{"compound": "TiNbCN", "space_group": "P3m1", "method": "r2SCAN meta-GGA", "volume [Å³/atom]": 11}
{"compound": "NiPtCu2", "space_group": "P3m1", "method": "DFT (PBE)", "volume [Å³/atom]": 13}
{"compound": "Hf3WO8", "space_group": "Pmmm", "method": "PET-OMAD-S (machine-learned potential)", "volume [Å³/atom]": 10}
{"compound": "NbTaN", "space_group": "P3m1", "method": "DFT (PBE)", "volume [Å³/atom]": 14}
{"compound": "MoW2S6", "space_group": "P3m1", "system": "under biaxial strain of -1.5% in the (0001) plane", "method": "rVV10", "volume [Å³/atom]": 18}
{"compound": "beta-NaS", "system": "-1% strain applied along the [0001] axis", "method": "PBE+D4", "volume [Å³/atom]": 22, "experiment": "unstrained NaS (R-3m): volume 26.23 Å³/atom (diffraction)"}
{"compound": "AlYO3", "space_group": "R32", "method": "r2SCAN meta-GGA", "volume [Å³/atom]": 11, "experiment": "AlYO3 (P63/mmc): volume 12.34 Å³/atom (diffraction)"}
{"compound": "ordered Mg0.5Zn0.5Al2O4", "space_group": "F-43m", "method": "DFT (PBEsol)", "volume [Å³/atom]": 10}
{"compound": "Zn2Cd5SSe6", "space_group": "R3m", "system": "under biaxial strain of +3% in the (10-10) plane", "method": "DFT (PBEsol)", "volume [Å³/atom]": 27}
{"compound": "LaI3", "space_group": "P63/m", "method": "PET-MAD-S 1.6 (machine-learned potential)", "volume [Å³/atom]": 40}
{"compound": "NiNa2SbF7", "space_group": "Imma", "method": "PBE+U", "volume [Å³/atom]": 15}
{"compound": "MoTaS3Se", "space_group": "P3m1", "system": "under biaxial strain of -1% in the (0001) plane", "method": "PBE+D3(BJ)", "volume [Å³/atom]": 18}
{"compound": "Cu3MoTi2", "space_group": "P3m1", "system": "pressure: 15 GPa", "method": "PET-MAD-S 1.6 (machine-learned potential)", "volume [Å³/atom]": 13}
{"compound": "AlSb", "method": "DFT (PBE)", "volume [Å³/atom]": 30, "experiment": "volume 28.86 Å³/atom (diffraction)"}
{"compound": "Co6NbTi", "space_group": "P4/mmm", "system": "under biaxial strain of +1.5% in the (001) plane", "method": "DFT (PBEsol)", "volume [Å³/atom]": 11}
{"compound": "ordered HgSe0.8Te0.2", "space_group": "I-4m2", "method": "DFT (PBEsol)", "volume [Å³/atom]": 30}
{"compound": "ordered GeZr0.5Ti0.5O3", "space_group": "Pmm2", "method": "DFT (PBEsol)", "volume [Å³/atom]": 13}
{"compound": "CuAg6Co5", "space_group": "P3m1", "system": "under biaxial strain of -1.2% in the (10-10) plane", "method": "DFT (PBE)", "volume [Å³/atom]": 14}
{"compound": "CoB12C2", "space_group": "R-3m", "method": "DFT (PBE)", "volume [Å³/atom]": 8}
{"compound": "cassiterite (SnO2)", "system": "-1.5% strain applied along the [100] axis", "method": "SevenNet-l3i5 (machine-learned potential)", "volume [Å³/atom]": 13, "experiment": "unstrained SnO2 (P42/mnm): volume 11.91 Å³/atom (diffraction)"}
{"compound": "TiSi2", "space_group": "Fm-3m", "method": "DFT (PBE)", "volume [Å³/atom]": 18, "experiment": "TiSi2 (Fddd): volume 14.14 Å³/atom (diffraction)"}
{"compound": "MoReP2", "space_group": "P-3m1", "method": "SCAN", "volume [Å³/atom]": 14}
{"compound": "Nb3WC2", "space_group": "Cm", "system": "-1% uniaxial strain along [001]", "method": "DFT (PBEsol)", "volume [Å³/atom]": 13}
{"compound": "Al3Ni", "space_group": "P-6m2", "method": "DFT (PBEsol)", "volume [Å³/atom]": 14}
{"compound": "ZrTi3Si2Ge2", "space_group": "Pm", "method": "CHGNet 0.3.0 (machine-learned potential)", "volume [Å³/atom]": 16}
{"compound": "SnGe", "space_group": "P63/mmc", "system": "at 6 GPa", "method": "DFT-LDA", "volume [Å³/atom]": 21}
{"compound": "Zr2CS MAX phase", "space_group": "P63/mmc", "method": "SevenNet-0 (machine-learned potential)", "volume [Å³/atom]": 16, "experiment": "volume 15.12 Å³/atom (diffraction)"}
{"compound": "ordered Sc0.5In0.5N", "space_group": "R-3m", "system": "-2.25% strain applied along the [0001] axis", "method": "DFT-LDA", "volume [Å³/atom]": 11}
{"compound": "AlB7P8", "space_group": "Imm2", "method": "DFT-LDA", "volume [Å³/atom]": 16}
{"compound": "ordered TaAs0.5P0.5", "space_group": "Imm2", "system": "+1.5% strain applied along the [010] axis", "method": "DFT (PBE)", "volume [Å³/atom]": 17}
{"compound": "HfGeO4", "space_group": "Pc", "method": "SevenNet-l3i5 (machine-learned potential)", "volume [Å³/atom]": 11, "experiment": "HfGeO4 (I41/a): volume 10.34 Å³/atom (diffraction)"}
{"compound": "AlCoNb", "space_group": "Amm2", "system": "-0.5% strain applied along the [010] axis", "method": "DFT (PBEsol)", "volume [Å³/atom]": 14}